Crystal; Symmetry; Case; Functional; Result; experiment
wurtzite InP; -; -1% biaxial strain in the (11-20) plane; DFT-PBEsol; "length of lattice vector a 4.123 Å; unit-cell parameter c 6.735 Å; D_calc 4.841 g/cm^3; nearest-neighbor distance averaged over all atoms 2.528 Å; shortest P–X distance (X in the first shell) 2.528 Å; longest P bond length in the first coordination shell 2.535 Å"; "InP (P63mc): a = 4.142, c = 6.801 Å (nanostructure, X-ray diffraction); unstrained InP (F-43m): density 4.79 g/cm³ (300 K)"
Al2AsSb; R3m, #160; -; DFT-PBE; bulk modulus B 56 GPa; -